| compound | space group | system | theory | remark | result | measured |
|---|---|---|---|---|---|---|
| CaAg2C2O6 | R-3 | Pb substituting for Ag, 1 in 8 | DFT (r2SCAN) | - | calculated widest gap in the density of states around E_F 1.185 eV; calculated gap between the highest occupied and lowest unoccupied levels 0.243 eV | - |
| WMoGe4 | P4/mmm | (110) surface, 4.7 Å film | hybrid DFT (HSE06) | - | calculated energy band gap 0.0 eV | - |
| Sc4PtPd2Zn | R-3m | Lu substituting for Sc (14-fold site), 1 in 16 | DFT (r2SCAN) | - | substitution energy 0.0 eV | - |
| InPtRh2 | I4/mmm, tetragonal | (100) facet, 6.0 Å film | hybrid DFT (HSE06) | doubtful: it includes the strain energy of another functional's geometry | surface energy per unit area 1.8 J/m^2 | - |
| Pd5Sc4Ca | - | (110) surface slab, about 9 Å thick (on the ordered crystal's own axes), with La for the outermost Ca | optB88-vdW | - | DOS within ~0.2 eV of E_F 0.659 states/eV per atom | - |
| Ag3K2RbSb2 | R-3m, rhombohedral | Zn substitutional on Ag, 1 in 12 | DFT (PBEsol) | doubtful | substitution energy 0.6 eV | - |
| Ti10Ge3Si3 | Amm2, orthorhombic | neutral Ti vacancy (next to 2 Ge, 3 Si and 10 Ti), 32-atom cell, from the pure elements | PET-MAD-S 1.6 (machine-learned potential) | - | formation energy E_f 3.2 eV | - |
| Ni2PtCoSi5 | P3m1, trigonal | - | optB88-vdW | - | DOS within ~0.4 eV of E_F 0.380 states/eV per atom | - |
| Nb2SnO6 | C2/c | - | r2SCAN+D3(BJ) | - | formation energy from the elements -2.6 eV atom⁻¹ | - |
| RhIr2Sc4 | R-3m, rhombohedral | (0001) facet, 21.9 Å film | OFR2 | - | workfunction 2.8 eV | - |
| AlPt3Sc2 | R-3m, rhombohedral | - | hybrid DFT (HSE06) | - | DOS within ~0.4 eV of E_F 0.370 states/eV per atom | - |
| Bi2IBr5 | P1 | - | PBEsol+D3 | doubtful: it includes the strain energy of another functional's geometry | formation energy from the elements -0.9 eV atom⁻¹ | - |
| Pb3Se2Te | P-3m1, trigonal | (10-10) facet, 11.4 Å film | r2SCAN+rVV10 | - | E_vac − E_CBM 4.0 eV | - |
| Au2SiTe4 | I-42m | (101) surface, 5.2 Å film | DFT (r2SCAN) | - | workfunction 5.4 eV | - |
| Pd6CdGa | P-6m2 | - | hybrid DFT (HSE06) | - | DOS within ~0.4 eV of E_F 0.582 states/eV per atom; Γ-point frequency of the computational cell's topmost phonon branch 212.2 cm⁻¹ | - |
| Ag2GeS3 | Imm2 | (100) surface, 3.8 Å film | hybrid DFT (HSE06) | - | calculated energy band gap 2.9 eV | Ag2GeS3 (Cmc21): optical gap 2.04 eV (extrapolated as for an indirect gap, at an unstated temperature, by diffuse reflectance, on a polycrystalline sample) |
| InGeO3 | P-31m, trigonal | (10-10) facet, 18.5 Å film | DFT (LDA) | - | VBM depth below vacuum 5.8 eV | - |
| KRbCl2 | Fm-3m, cubic | (110) facet, 10.8 Å film | DFT (LDA) | - | calculated minimum direct band gap 4.036 eV | - |
| CrMo8W2 | C2/m, monoclinic | - | hybrid DFT (HSE06) | - | calculated energy band gap 0.0 eV | - |
| AuPt3 | Pmmm, orthorhombic | (110) facet, 4.6 Å film | DFT (PBEsol) | doubtful | DOS within ~0.2 eV of E_F 1.800 states/eV per atom | - |
| MoWZrS6 | Cm, monoclinic | 2D slab, 2 layers | HSE06+D3 | - | calculated minimum direct band gap 0.925 eV | - |
| PdCoSb2 | P-3m1, trigonal | neutral O interstitial, 36-atom cell | DFT (PBEsol) | - | maximum change in position of a host atom 0.666 Å | - |
| NbTiSi4 | C2/m, monoclinic | (100) facet, 13.6 Å film | DFT (r2SCAN) | - | DOS within ~0.2 eV of E_F 0.546 states/eV per atom | - |
| NbZrSb | I4/mmm, tetragonal | - | DFT (r2SCAN) | - | volume per atom 21 A^3/atom | - |
| TaTi2Si6 | C222, orthorhombic | - | rev-vdW-DF2 | - | DOS within ~0.4 eV of E_F 0.317 states/eV per atom | - |
| NbHf2VO8 | Cmm2, orthorhombic | neutral Hf vacancy (site 2 of 2), 24-atom cell | DFT (r2SCAN) | - | net spin magnetic moment per cell 0.000 μ_B; largest on-site spin moment 0.000 μ_B | - |
| CoNbP | Pnma, orthorhombic | (010) facet, 7.1 Å film | HISS | doubtful: the gap is so narrow that the bands may be crossed or inverted | calculated energy band gap 0.1 eV | - |
| Hg5GaMg2Te8 | P1, triclinic | close pair | DFT (LDA) | - | largest on-site spin moment 0.000 μ_B | - |
| Ba3Sr4 | I4/mmm | - | DFT (r2SCAN) | - | DOS within ~0.4 eV of E_F 1.423 states/eV per atom | - |
| MgHfZrPd | P4mm | Ti substituting for Hf, 1 in 8 | DFT (r2SCAN) | - | DOS within ~0.4 eV of E_F 0.554 states/eV per atom | - |
| Hf5ScN6 | C2/m, monoclinic | neutral Hf vacancy (site 1 of 3), 36-atom cell | hybrid DFT (HSE06) | - | DOS within ~0.4 eV of E_F 0.161 states/eV per atom | - |
| AlCuTe2 | I-42d, tetragonal | Nb substitutional on Cu, 1 in 8 | DFT (r2SCAN) | doubtful | substitution energy 2.8 eV | - |